Computed values

Q: What does r2SCAN give for Sr2ZnGeSi2 (space group P63/mmc)?
A: The K_0 is 54 GPa.

Q: What does HSE06 give for Sr2CaIn2Bi4 (space group C2/m)?
A: The calculated band gap including spin-orbit coupling is 0.00 eV.

Task: estimate the r2SCAN+U result for CaLaFeVO6 (space group Pc, #7).
Answer: m_e* (DOS) 5.6 m0, effective density of states in the conduction band at 300 K 3.4e+20 cm^-3, CB1–CB2 separation within the CBM spin channel 0.01 eV, hole effective mass 5.4 m0, m*_DOS,h 8.7 m0 and effective DOS N_v (T = 300 K) 6.4e+20 cm^-3

Q: What does r2SCAN give for W2RhPt2 (space group C2/m, #12)?
A: The unscreened free-carrier plasma energy ħω_p is 5.52 eV, the lowest unscreened intraband plasma energy over electric-field directions is 3.93 eV, the localized surface plasmon resonance quality factor −ε_1/ε_2 at 633 nm is 0.08, the solar absorptance of an opaque sample is 34 %, the visible light transmittance of a 10 nm film is 15 % and the width of the photon-energy range with hyperbolic dispersion is 0.00 eV.

Q: What does HSE06 give for Pb2LaSbO6 (space group R-3, #148)?
A: The calculated band gap is 4.00 eV.

Task: estimate the r2SCAN result for Na3Sr2TaS6 (space group C2/m, #12).
Answer: electric field gradient (EFG) V_zz at strontium nuclei 2.67 ×10²¹ V/m², EFG asymmetry parameter η at the Sr site 0.29, abs(C_Q) for Sr 19.7 MHz, highest pure quadrupole resonance frequency of strontium 3.26 MHz, electric field gradient (EFG) V_zz at tantalum nuclei -6.89 ×10²¹ V/m² and EFG asymmetry parameter η at the Ta site 0.46

Task: estimate the r2SCAN result for Fe5Co3 (space group Immm, #71).
Answer: ε″ (interband, 3 eV) 19 and ε″ (interband, 5 eV) 4.8

Task: estimate the r2SCAN+U result for Ca2UF8 (space group I4/mmm, #139).
Answer: energy separation to the next valence band of the same spin 0.00 eV

Task: estimate the r2SCAN result for 6R-CaSi2 (space group R-3m).
Answer: resistivity–mean free path product along the worst axis 78.4 ×10⁻¹⁶ Ω m²

Task: estimate the r2SCAN result for Ac6BiO12 (space group R-3, #148).
Answer: resistivity–mean free path product along the worst axis 210 ×10⁻¹⁶ Ω m² and spin polarization of the current -100 %

Task: estimate the r2SCAN+rVV10 result for BaZnOTe (space group P63mc, #186).
Answer: average atomic basin volume of barium from Bader analysis 27.2 Å³, average atomic basin volume of zinc from Bader analysis 14.7 Å³, average atomic basin volume of oxygen from Bader analysis 17.1 Å³ and average atomic basin volume of tellurium from Bader analysis 42.4 Å³

Task: estimate the r2SCAN+rVV10 result for C6H7BrClN (space group Pca21, #29).
Answer: number of 4p electrons per bromine atom in filled states 5.7, Br 4p-band center vs. VBM (occupied states) -0.46 eV, number of 3p electrons per chlorine atom in filled states 5.1 and Cl 3p-band center vs. VBM (occupied states) -2.85 eV

Q: What does r2SCAN+rVV10 give for LiPbLaCl6 (space group P-31c, #163)?
A: The Li–Cl nearest-neighbor distance is 2.58 Å, the La–Cl nearest-neighbor distance is 2.79 Å and the Pb–Cl nearest-neighbor distance is 2.89 Å.

Q: What does r2SCAN give for SrRuSn2 (space group P21/m, #11)?
A: The K_0 is 72 GPa.

Task: estimate the r2SCAN+U result for Tl3CuF6 (space group I4/mmm, #139).
Answer: number of 2p electrons per fluorine atom in filled states 5.6 and F 2p-band center vs. VBM (occupied states) -4.42 eV

Task: estimate the r2SCAN result for CaCu9Sn4 (space group I4/mcm, #140).
Answer: electric field gradient (EFG) V_zz at calcium nuclei -0.49 ×10²¹ V/m², EFG asymmetry parameter η at the Ca site 0.00, abs(C_Q) for Ca 0.486 MHz, highest pure quadrupole resonance frequency of calcium 0.104 MHz, electric field gradient (EFG) V_zz at tin nuclei 10.6 ×10²¹ V/m² and EFG asymmetry parameter η at the Sn site 0.93

Q: What does r2SCAN+rVV10 give for K2Ce2HfS6 (space group C2/m, #12)?
A: The calculated band gap is 0.56 eV.

Task: estimate the r2SCAN result for TaW (space group P4/nmm).
Answer: electric field gradient (EFG) V_zz at tantalum nuclei 5.57 ×10²¹ V/m², EFG asymmetry parameter η at the Ta site 0.00, abs(C_Q) for Ta 427 MHz, highest pure quadrupole resonance frequency of tantalum 91.5 MHz, electric field gradient (EFG) V_zz at tungsten nuclei -3.58 ×10²¹ V/m² and EFG asymmetry parameter η at the W site 0.00

Q: What does r2SCAN give for BaCaSn (space group P-62m, #189)?
A: The volume is 38.3 Å³/atom.

Q: What does r2SCAN give for LaAgGaAl2 (space group Imm2)?
A: The formation energy from the elements is -0.52 eV atom⁻¹.

Task: estimate the GW (G0W0 from r2SCAN) result for YOF (space group Fddd, #70).
Answer: calculated band gap 7.66 eV
As measured, YOF (R-3m) has a band gap of 7.2 eV (powder).

Q: What does r2SCAN give for Ca3AuGa2 (space group Cmmm, #65)?
A: The width of the photon-energy range with hyperbolic dispersion is 0.00 eV and the mean interband ε″ (800–2500 nm) is 26.

Task: estimate the r2SCAN result for BaAg6O4 (space group Pnna, #52).
Answer: m_e* (DOS) 1.4 m0, effective density of states in the conduction band at 300 K 4.2e+19 cm^-3, E_CB2 − E_CB1 0.27 eV, hole effective mass 2.7 m0, m*_DOS,h 3.3 m0 and effective DOS N_v (T = 300 K) 1.5e+20 cm^-3

Q: What does r2SCAN give for PbMgOsO6 (space group P312, #149)?
A: The volume is 13.1 Å³/atom.